Computed values

rutile tin(IV) oxide by DFT-LDA => volume 11.7 Å^3/atom [lab value: volume 11.91 Å³/atom (diffraction)]
AlInO3 [R3m] by DFT (PBEsol) => theoretical direct gap E_g,dir 2.457 eV
CsCl-type RuTi by AM05 => elastic modulus C44 95.81 GPa, polarization-averaged intraband plasma energy 5.005 eV, direction-averaged ρλ 14.38 10⁻¹⁶ Ω m², ν_VRH 0.282, aggregate compressional wave velocity V_P 6.682 km s⁻¹, polycrystalline shear wave velocity 3.680 km s⁻¹
Al2PSb [P-4m2], under uniaxial strain of +1.2% in the [110] direction by DFT-LDA => theoretical direct gap E_g,dir 0.560 eV
δ′-niobium(III) nitride [P6_3/mmc], at 12 gigapascals by revPBE => volume 10.5 Å^3/atom [lab value: NbN (P63/mmc) at ambient pressure: volume 10.55 Å³/atom (diffraction)]
Al2Li3 [R-3m] by PBEsol+D3(BJ) => near-Fermi-level density of states (DOS, window half-width ≈ 0.2 eV) 0.188 states/eV per atom
hcp elemental magnesium [P6_3/mmc] by DFT (PBEsol) => bulk elastic modulus 38 GPa [lab value: bulk modulus 35.6 GPa (experimental value quoted from the AIP Handbook)]
TiTa3C4 [P4/mmm] by r2SCAN meta-GGA => near-Fermi-level density of states (DOS, window half-width ≈ 0.2 eV) 0.315 states/eV per atom
D022 titanium trialuminide [I4/mmm], under uniaxial strain of +1.6% in the [001] direction by PET-MAD-S 1.6 (machine-learned potential) (remark: without LO-TO splitting) => ω_max(Γ) 347 1/cm
Be2Ta [Fd-3m] by AM05 => near-Fermi-level density of states (DOS, window half-width ≈ 0.2 eV) 0.648 states/eV per atom
Mg2GeO4 [Fd-3m], +1.5% biaxial strain in the (001) plane by r2SCAN meta-GGA => theoretical direct gap E_g,dir 3.896 eV [lab value: Mg2GeO4 (spinel, Fd-3m): optical gap 5.1 eV (film, spectroscopic ellipsometry)]
AlGaN2 [R3m] by PET-OMAD-S (machine-learned potential) => lattice thermal conductivity at 300 K, averaged over x, y and z 138.1 W/m·K, κ_ph(300 K) perpendicular to the c axis 153.6 W/m·K, c-axis κ_lat at 300 K 107.0 W/m·K, average κ_L at 300 K (isotopically pure) 149.2 W/m·K
rock-salt titanium(III) nitride [Fm-3m] by MEAM (force field) => volume 9.5 Å^3/atom [lab value: volume 9.49 Å³/atom (diffraction)]
zinc-blende SiGe [F-43m], (001)-plane biaxial strain: -1.5% by GW (G0W0@PBE) => theoretical bandgap energy 0.84 eV [lab value: Si0.5Ge0.5 (alloy, amorphous): optical gap 1.45 eV (film, hydrogenated a-Si,Ge:H, about 50 at.% Ge, glow discharge, Tauc plot)]
delta-hafnium(III) nitride by revPBE => near-Fermi-level density of states (DOS, window half-width ≈ 0.4 eV) 0.288 states/eV per atom
wurtzite ZnO [P63mc], at 8 GPa by DFT (PBE) => electron effective mass 0.15 m0 [lab value: ZnO (wurtzite, P63mc) at ambient pressure: electron mass 0.28 m_e (isotropic)]